DFT results

formula & space group & case & theory & remark & top optical phonon [cm⁻¹] & experiment \\
\hline
Na₂NiZnO₄ & P2/m, #10 & uniaxial ε_[100] = +2.4%, ε⊥ = 0 & HSE & without LO-TO splitting & 590 & - \\
Ba2Sc2O5 & C2/m & on the lattice of Ba2In2O5 & r²SCAN & without LO-TO splitting & 597 & - \\
Ga4SiO8 & C2/m & +1.5% biaxial strain in the (001) plane & r²SCAN & without LO-TO splitting & 867 & - \\
CuRh3 & I4/mmm & - & optPBE-vdW & without LO-TO splitting & 237 & - \\
Nb₄N₅ & I4/m, #87 & +1.5% uniaxial deformation along [100] & GGA-PBEsol & without LO-TO splitting & 670 & - \\
InAl3Sb4 & P3m1 & +2% biaxial strain in the (11-20) plane & r²SCAN & without LO-TO splitting & 312 & - \\
TiAs & P6̄m2, #187 & (0001) biaxial strain, ε = -2% & LDA & without LO-TO splitting & 304 & - \\
InAuNiSn & P3m1, #156 & - & GGA-PBEsol & without LO-TO splitting & 231 & - \\
MgSn₂ZnTe₄ & C2/m, #12 & - & r²SCAN & without LO-TO splitting & 188 & - \\
TaF₄ & I4/mmm, #139 & -3% (001) biaxial strain, out-of-plane dimension fixed & rVV10 & without LO-TO splitting & 628 & - \\
CuInGeS4 & I-4 & +3% biaxial strain in the (100) plane, other dimensions held & r²SCAN & without LO-TO splitting & 364 & - \\
W₂AuPd₃ & Pmm2, #25 & +0.8% uniaxial deformation along [001] & r²SCAN & without LO-TO splitting & 211 & - \\
BaPbF₂Br₂ & P4mm, #99 & - & PET-MAD-S 1.6 (machine-learned potential) & without LO-TO splitting & 265 & - \\
AgHg₂BSe₄ & I4̄, #82 & (001) biaxial strain, ε = +0.8% & r²SCAN & without LO-TO splitting & 526 & - \\
Mo₂Sn₃Ge & Fmm2, #42 & - & HSE & without LO-TO splitting & 247 & - \\
NbPt & Amm2, #38 & - & r²SCAN & without LO-TO splitting & 212 & - \\
Si₅C & P3m1, #156 & at 2 GPa & MEAM (force field) & without LO-TO splitting & 836 & - \\
Al₅C₃N & P6₃mc, #186 & +2% (0001) biaxial strain, out-of-plane dimension fixed & r²SCAN & without LO-TO splitting & 881 & unstrained Al5C3N (P63mc): highest zone-centre phonon 855 cm⁻¹ (powder, Raman backscattering) \\
AlO & Imm2, #44 & - & r²SCAN & without LO-TO splitting & 722 & - \\
AgAl5 & P-62m & - & GGA-PBEsol & without LO-TO splitting & 281 & - \\
stannite Cu₂CdGeS₄ & - & - & PET-OMAD-S (machine-learned potential) & without LO-TO splitting & 366 & Cu2CdGeS4 (Pmn21): highest zone-centre phonon 388 cm⁻¹ (powder, 295 K, micro-Raman) \\
BeZn₃S₂Se₂ & Cmm2, #35 & +1% (001) biaxial strain, out-of-plane dimension fixed & r²SCAN & without LO-TO splitting & 454 & - \\
ScAgZnAl & F-43m & +2% biaxial strain in the (001) plane & HSE & without LO-TO splitting & 248 & - \\
WMo₂Se₂Te₄ & P6̄m2, #187 & - & r2SCAN+rVV10 & without LO-TO splitting & 297 & - \\